Computed values

crystal, symmetry, case, theory, remark, result, experiment
ZrIr2Zn, P4/mmm, +1.5% biaxial strain in the (110) plane, r²SCAN, -, lowest optical phonon frequency at Γ (imaginary shown as negative) 112.0 cm^-1, -
intermetallic LaTi2PdIr, "I4mm, #107", -, MS-B86bl, -, formation energy per atom -0.64 eV per atom, -
In2Ga2SeS3, Pm, -, HLE16, -, hole effective mass (harmonic mean over directions) 1.192 mₑ, -
intermetallic Mn3Fe, "Pm-3m, #221", -, r²SCAN, doubtful, mixing energy relative to Fe and Mn in the Fm-3m structure -22.01 meV atom⁻¹, -
intermetallic Mg2Ru3In, "Cmmm, #65", -, LDA, -, D(E) averaged from about 0.2 eV below to about 0.2 eV above EF 1.363 states/eV per atom, -
calcium indium sulfide Ca2In2S5, "P-3m1, #164", "(0001) biaxial strain, ε = -1.6%", r2SCAN+D3(BJ), -, "ΔE vs. the undeformed cell 4.122 meV atom⁻¹; average in-plane normal stress (+ tensile, − compressive) -1.692 GPa", -
Ti5MoCo4, P4/mmm, +1.5% biaxial strain in the (110) plane, PBEsol, -, mean atomic volume 13.4 A^3/atom, -
rubidium aluminum selenide RbAlSe2, "R-3m, #166", -, BEEF-vdW, -, elastic Debye temperature θD 255.7 K, -
KLa2TaS4O2, "P-1, #2", -, MACE-MPA-0 (machine-learned potential), -, K0 50 GPa, -
K2SrSnS4, I-42m, -, r²SCAN, -, mean atomic volume 27.1 A^3/atom, -
A15 Mo3Ge, Pm-3n, -, PET-OMAD-S (machine-learned potential), -, longitudinal sound velocity vl (polycrystalline) 6.246 km/s; polycrystalline shear wave velocity 3.463 km/s; elastic Debye temperature θD 468.2 K, "Debye temperature 510 K (polycrystal, calorimetric, low-temperature specific heat)"
AlB2N3, "Cm, #8", at 10 GPa, r2SCAN+rVV10, -, lattice parameter a 5.557 Å; b lattice parameter 2.607 Å; cell length c 6.849 Å; volumetric mass density 3.075 g cm⁻³; ⟨dNN⟩ 1.522 Å; shortest center-to-vertex distance in the B coordination polyhedron 1.462 Å, -